Computed values

According to PET-OMAD-S (machine-learned potential), In5P4Sb (space group I-4m2) has a shear modulus (VRH average) of 26.71 GPa, a polycrystalline Young's modulus (Hill) of 69.66 GPa, an elastic stiffness coefficient c11 of 99.25 GPa, an elastic stiffness coefficient c12 of 30.76 GPa, an elastic stiffness coefficient c13 of 47.64 GPa and an elastic stiffness coefficient c33 of 82.60 GPa.

According to SOGGA, trigonal In4N3As (space group P3m1) (-3.6% strain along the [0001] axis, no transverse cell relaxation) has an energy relative to the unstrained structure of 13.94 meV/atom and a longitudinal stress in uniaxial tension (+) or compression (−) of -6.799 GPa.

At the HSE06 level, MgCd2Se2Te (space group Cmc21) shows a calculated band gap of 1.50 eV.

In the lab, unstrained Pt2Si (I4/mmm) shows a volume of 15.49 Å³/atom (diffraction). At the PET-OMAD-S (machine-learned potential) level, tetragonal diplatinum silicide (space group I4/mmm) (-2.4% (100) biaxial strain) shows a volume of 15.0 Å^3/atom.

At the r2SCAN level, orthorhombic Rb2Na2TiSe4 (space group C222) shows a volume of 34.6 Å^3/atom.

According to HSE06, rhombohedral ScNaSSe (space group R3m) has a calculated density of 3.097 g cm⁻³, a mean nearest-neighbor separation of 2.645 Å, a unit-cell parameter a of 3.870 Å, a lattice constant c of 22.20 Å and an average distance from the Na site to its 4 nearest neighbors of 2.834 Å.

At the r2SCAN level, tetragonal Pd3Cu (space group P4/mmm) shows a DOS near E_F (about ±0.4 eV) of 1.320 states/eV per atom and a highest phonon frequency at q = 0 for the cell used in the calculation of 231.0 cm^-1.

Experimentally, unstrained SiO2 (C2/c) has a volume of 12.67 Å³/atom (298 K, diffraction). According to r2SCAN, moganite (silicon dioxide) (+1.5% (100) biaxial strain) has a volume of 13.0 Å^3/atom.